First-principles data

HSE06 hybrid DFT run on Ruddlesden-Popper Sr₂TiO₄ (I4/mmm, #139) finished: calculated minimum vertical gap between the valence and conduction bands = 3.71 eV
r2SCAN meta-GGA run on BaBi₂O₄ (C2/m, #12) finished: calculated minimum vertical gap between the valence and conduction bands = 3.23 eV
HSE06 hybrid DFT run on wurtzite MgTe (P63mc) finished: calculated minimum vertical gap between the valence and conduction bands = 3.31 eV [measured: band gap 3.49 eV (β, wurtzite, direct)]
r2SCAN meta-GGA run on AgPdO₂ (P2/m, #10) finished: calculated minimum vertical gap between the valence and conduction bands = 0.79 eV
HSE06 hybrid DFT run on In₂(CN₂)₃ (R3̄c, #167) finished: calculated minimum vertical gap between the valence and conduction bands = 3.37 eV
HSE06 hybrid DFT run on MnCl2 (P-3m1) finished: calculated minimum vertical gap between the valence and conduction bands = 5.27 eV
HSE06 hybrid DFT run on CaO₂ (I4/mmm, #139) finished: calculated minimum vertical gap between the valence and conduction bands = 5.05 eV
r2SCAN meta-GGA run on RbScS₂ (R3̄m, #166) finished: calculated minimum vertical gap between the valence and conduction bands = 2.86 eV, calculated band gap including spin-orbit coupling = 2.10 eV
HSE06 hybrid DFT run on Mg₆SiO₈ (Fm3̄m, #225) finished: calculated minimum vertical gap between the valence and conduction bands = 6.86 eV
HSE06 hybrid DFT run on AgHg2GaTe4 (I-42m) finished: calculated minimum vertical gap between the valence and conduction bands = 0.55 eV, calculated band gap including spin-orbit coupling = 0.27 eV, ρ = 6.84 g/cm3, energy relative to competing phases = 3 meV/atom
HSE06 hybrid DFT run on BiMg₂VO₆ (Cmcm, #63) finished: calculated minimum vertical gap between the valence and conduction bands = 4.69 eV
HSE06 hybrid DFT run on Tl₃GeTe₃ (P1̄, #2) finished: calculated minimum vertical gap between the valence and conduction bands = 1.24 eV
HSE06 hybrid DFT run on chalcopyrite MgSiP2 (I-42d) finished: calculated minimum vertical gap between the valence and conduction bands = 1.96 eV [measured: band gap 2.03 eV (chalcopyrite, 298 K, pseudodirect, E perpendicular to c, photoconductivity)]
r²SCANh run on Tl₄PbTe₃ (I4/mcm, #140) finished: calculated minimum vertical gap between the valence and conduction bands = 0.75 eV, ρ = 8.75 g/cm3, energy relative to competing phases = -14 meV/atom [measured: band gap 0.19 eV (tetragonal, single crystal, ellipsometry / UV-vis diffuse reflectance), density 9.161 g/cm³ (tetragonal, calculated from measured lattice parameters, X-ray)]
HSE06+D3 run on CdZnSeS (R3m, #160) finished: calculated minimum vertical gap between the valence and conduction bands = 1.71 eV, calculated band gap including spin-orbit coupling = 1.57 eV, ρ = 5.16 g/cm3, energy relative to competing phases = 79 meV/atom [measured: Cd0.5Zn0.5S0.5Se0.5 (wurtzite, P63mc): band gap 2.43 eV (film, 300 K, optical transmission), band gap 2.45 eV (film, 300 K, optical transmission)]
HSE06 hybrid DFT run on Sr3(BO3)2 (R-3c) finished: calculated minimum vertical gap between the valence and conduction bands = 6.44 eV, calculated band gap including spin-orbit coupling = 6.40 eV
HSE06 hybrid DFT run on Zn₃Al₂Se₆ (R3, #146) finished: calculated minimum vertical gap between the valence and conduction bands = 2.92 eV
HSE06+D3 run on Pd₄Te₃Cl₄ (P1̄, #2) finished: calculated minimum vertical gap between the valence and conduction bands = 1.62 eV, calculated band gap including spin-orbit coupling = 1.36 eV, ρ = 6.12 g/cm3, energy relative to competing phases = 35 meV/atom
r²SCANh run on TeSeO₄ (Ima2, #46) finished: calculated minimum vertical gap between the valence and conduction bands = 4.31 eV, calculated band gap including spin-orbit coupling = 4.03 eV, ρ = 4.78 g/cm3, energy relative to competing phases = -12 meV/atom [measured: TeSeO4 (Cc): density 4.927 g/cm³ (X-ray diffraction)]
HSE06 hybrid DFT run on Ca5Ge3O11 (P-1) finished: calculated minimum vertical gap between the valence and conduction bands = 5.19 eV, calculated band gap including spin-orbit coupling = 5.19 eV
HSE06+D3 run on beta-GaO(OH) finished: calculated minimum vertical gap between the valence and conduction bands = 5.42 eV, calculated band gap including spin-orbit coupling = 5.42 eV, ρ = 5.51 g/cm3, energy relative to competing phases = 13 meV/atom [measured: GaO(OH) (α, Pnma): optical gap 5.27 eV (direct allowed transition, sol-gel dip-coated film on quartz, UV-VIS absorption); GaO(OH) (phase not stated): density 5.23 g/cm³ (orthorhombic)]
HSE06 hybrid DFT run on MgB₂O₄ (P2₁/c, #14) finished: calculated minimum vertical gap between the valence and conduction bands = 8.15 eV
HSE06 hybrid DFT run on NaAlP₂S₆ (Fdd2, #43) finished: calculated minimum vertical gap between the valence and conduction bands = 3.77 eV
HSE06 hybrid DFT run on KCaCl₃ (Cmcm, #63) finished: calculated minimum vertical gap between the valence and conduction bands = 6.84 eV
HSE06 hybrid DFT run on NdScO₃ (Pnma, #62) (remark: 4f levels left out) finished: calculated minimum vertical gap between the valence and conduction bands = 6.15 eV, calculated band gap including spin-orbit coupling = 6.13 eV [measured: NdScO3 (Pnma): optical gap 5.52 eV (extrapolated as a direct edge, at an unstated temperature, by spectroscopic ellipsometry, on a film)]
HSE06 hybrid DFT run on LaCd₃As₃ (Ama2, #40) finished: calculated minimum vertical gap between the valence and conduction bands = 0.96 eV
HSE06 hybrid DFT run on AgZnGaTe₃ (Cm, #8) finished: calculated minimum vertical gap between the valence and conduction bands = 0.98 eV
HSE06 hybrid DFT run on K₂SrNb₂O₇ (I4/mmm, #139) finished: calculated minimum vertical gap between the valence and conduction bands = 3.44 eV
HSE06 hybrid DFT run on LiAgGa₂S₄ (I4̄, #82) finished: calculated minimum vertical gap between the valence and conduction bands = 3.20 eV, calculated band gap including spin-orbit coupling = 3.20 eV, ρ = 3.80 g/cm3, energy relative to competing phases = -1 meV/atom
HSE06 hybrid DFT run on Ca3GeN3 (R-3) finished: calculated minimum vertical gap between the valence and conduction bands = 1.64 eV
HSE06 hybrid DFT run on SrCa(O₂)₂ (P4/mmm, #123) finished: calculated minimum vertical gap between the valence and conduction bands = 4.78 eV
HSE06 hybrid DFT run on CaGeO₃ (I4₁/a, #88) finished: calculated minimum vertical gap between the valence and conduction bands = 4.69 eV, calculated band gap including spin-orbit coupling = 4.62 eV, ρ = 4.39 g/cm3, energy relative to competing phases = 12 meV/atom [measured: density 4.44 g/cm³ (garnet)]